DFT results

β-Li3O4P | DFT-r2SCAN (remark: without LO-TO splitting) | highest zone-center phonon: 1058 cm-1 [lab value: highest zone-centre phonon 1093 cm⁻¹ (powder, infrared absorption)]
As2BeGe (space group I-42d) | HSEsol (remark: without LO-TO splitting) | highest zone-center phonon: 565 cm-1
AgS2Tm (space group I41md) | r2SCANh (remark: without LO-TO splitting) | highest zone-center phonon: 297 cm-1
Ca2TiWO6 (space group P21/c) | r2SCAN+U+rVV10 (remark: without LO-TO splitting) | highest zone-center phonon: 763 cm-1